{"formula": "ordered Mg₀.₈Cd₀.₂Se", "sg": "No. 160", "xc": "HSE06", "theoretical electronic band gap [eV]": 2.58}
{"formula": "Hf3ZrO8", "sg": "Pmm2", "case": "-1.6% biaxial strain in the (100) plane", "xc": "HSE06@PBE", "theoretical electronic band gap [eV]": 6.33}
{"formula": "Br₅CdClCs₂Sn", "sg": "No. 38", "case": "pressurized to 6 GPa", "xc": "revPBE", "theoretical electronic band gap [eV]": 0.19}
{"formula": "plumbous iodide", "sg": "No. 136", "measured": "PbI2 (P-3m1): band gap 2.32 eV (298 K, direct)", "xc": "HSE06", "theoretical electronic band gap [eV]": 2.72}
{"formula": "ordered Hf₀.₅Ti₀.₅Si", "sg": "No. 26", "case": "under uniaxial strain of -3% in the [010] direction", "xc": "PBEsol", "theoretical electronic band gap [eV]": 0.00}
{"formula": "SrAl2PbO6", "sg": "R32", "case": "at 12 GPa", "xc": "LDA", "remark": "doubtful: the gap is so narrow that the bands may be crossed or inverted", "theoretical electronic band gap [eV]": 0.09}
{"formula": "wüstite (iron monoxide)", "case": "relaxed from I4/mmm", "xc": "PBEsol", "theoretical electronic band gap [eV]": 0.00}
{"formula": "RbNbWO6", "sg": "Imma", "xc": "HSE06@PBE", "theoretical electronic band gap [eV]": 4.51}
{"formula": "chalcopyrite copper thiogallate", "sg": "No. 122", "case": "+1.2% (100) biaxial strain", "measured": "unstrained CuGaS2 (chalcopyrite, I-42d): band gap 2.43 eV", "xc": "PBEsol", "theoretical electronic band gap [eV]": 0.67}
{"formula": "ordered HgBr₀.₅I₀.₅", "sg": "No. 107", "case": "+1% (110) biaxial strain", "xc": "PBE0@PBE", "theoretical electronic band gap [eV]": 2.86}
{"formula": "CuPt-ordered GaP₀.₅As₀.₅", "measured": "GaP0.5As0.5 (alloy, F-43m): band gap 2.0 eV (300 K)", "xc": "HSE03", "theoretical electronic band gap [eV]": 1.72}
{"formula": "lithium metaniobate", "sg": "No. 99", "case": "+3.38% [001]/[110] shear strain", "measured": "unstrained LiNbO3 (R3c): optical gap 3.8 eV (single crystal, approximate, absorption edge at 330 nm)", "xc": "GW (G0W0 from PBE)", "theoretical electronic band gap [eV]": 3.38}
{"formula": "galena (lead monosulfide)", "sg": "No. 225", "measured": "band gap 0.41 eV (cubic, 298 K)", "xc": "GW (G0W0 from PBEsol)", "theoretical electronic band gap [eV]": 0.62}
{"formula": "cinnabar (mercury(II) sulfide)", "sg": "No. 154", "case": "(0001) in-plane biaxial strain of -3%, no out-of-plane cell relaxation", "measured": "unstrained HgS (P3121): band gap 2.1 eV (red form)", "xc": "PBE+D3(BJ)", "theoretical electronic band gap [eV]": 0.98}
{"formula": "AgIn", "sg": "P4mm", "case": "started as P4mm", "xc": "AM05", "theoretical electronic band gap [eV]": 0.00}
{"formula": "Hf₂O₈SnZr", "sg": "No. 38", "xc": "HSE06@PBE", "theoretical electronic band gap [eV]": 4.54}
{"formula": "InAlSb2", "sg": "R3m", "xc": "GW (G0W0 from PBE)", "theoretical electronic band gap [eV]": 0.79}
{"formula": "AgNaSe", "sg": "No. 129", "case": "(001) in-plane biaxial strain of +1.5%, no out-of-plane cell relaxation", "xc": "PBE+D3(BJ)", "remark": "doubtful: so small a gap may close between the k-points", "theoretical electronic band gap [eV]": 0.08}
{"formula": "GST-124", "case": "free-standing 2D crystal, strained -1% along both in-plane axes", "xc": "LDA", "theoretical electronic band gap [eV]": 0.35}
{"formula": "MoSSe₃W", "sg": "No. 8", "case": "+3.6% [010]/[100] shear strain", "xc": "GW (G0W0 from PBEsol)", "remark": "doubtful: the k-points may have missed a band edge, or a crossing of bands", "theoretical electronic band gap [eV]": 1.14}
{"formula": "monoclinic KO3Cl", "sg": "P21/m", "measured": "band gap 8.0 eV (reflection and photoemission yield spectra)", "xc": "LDA", "theoretical electronic band gap [eV]": 5.12}
{"formula": "Al₆TaTi", "sg": "No. 65", "xc": "AM05", "theoretical electronic band gap [eV]": 0.00}
{"formula": "Al₂CaGa₂", "sg": "No. 12", "case": "at the lattice parameters of SrGa₂Al₂", "xc": "PBE", "theoretical electronic band gap [eV]": 0.00}
{"formula": "ordered Zr₀.₅Ti₀.₅S₂", "sg": "No. 115", "xc": "r2SCAN", "theoretical electronic band gap [eV]": 0.50}